Simulation summary

In$_4$HgTe$_3$ in No. 13, (010) slab, 8.7 Å film by HISS (remark: doubtful: it includes the strain energy of another functional's geometry) -> γ$_{surf}$ 0.28 J m-2
ZrNbMo2Cr4C4 in I4mm by DFT (LDA) -> computed VBM–CBM gap 0.00 eV
alpha-PbO2-type SnO$_2$ in No. 60, molybdenum-for-tin substitution, 1 in 8 by hybrid DFT (HSE06) -> computed widest gap in the density of states around E$_F$ 2.015 eV, computed energy gap between occupied and unoccupied states 1.260 eV, total spin moment per cell 2 μ_B, maximum spin magnetic moment on a single atom 1.250 μ_B [expt.: SnO2 (Pbcn): band gap = 3.74 eV (film, optical transmission)]
MgLa$_2$Si$_2$ in No. 127, neutral magnesium vacancy, 30-atom cell, from the pure elements by OFR2 (remark: doubtful: it includes the strain energy of another functional's geometry) -> E$_{form}$ 1.74 eV
C15 YbFe$_2$ in No. 227, neutral iron vacancy, 24-atom cell, Yb-rich by hybrid DFT (HSE06) (remark: doubtful: it includes the strain energy of another functional's geometry) -> E$_{form}$ 0.77 eV
NiIn$_3$ in No. 136, (100) slab, 16.9 Å film by vdW-DF-cx -> mean density of states in a window of roughly ±0.2 eV centred on E$_F$ 0.488 states/eV per atom
Ti5In6 in Immm by DFT (r2SCAN) -> mean density of states in a window of roughly ±0.4 eV centred on E$_F$ 0.749 states/eV per atom
Sn$_2$GeSi$_9$ in No. 156, neutral silicon vacancy (site 3 of 9), 48-atom cell by hybrid DFT (HSE06) -> mean density of states in a window of roughly ±0.4 eV centred on E$_F$ 0.145 states/eV per atom
NbPt$_3$Al$_2$ in No. 123, (101) slab, 13.7 Å film by r2SCAN+SOC -> mean density of states in a window of roughly ±0.2 eV centred on E$_F$ 0.514 states/eV per atom
YNbSi in No. 139, (100) slab, 3.9 Å film by HISS -> work function Φ 3.31 eV
La$_5$PSe$_4$ in No. 139 by DFT (r2SCAN) -> cell parameter a 4.309 Å, c lattice constant 30.50 Å
BeZnGe$_2$As$_4$ in No. 82, indium-for-germanium substitution (site 1 of 2), 25% In by hybrid DFT (HSE06) -> computed widest gap in the density of states around E$_F$ 0.962 eV, computed energy gap between occupied and unoccupied states 0.000 eV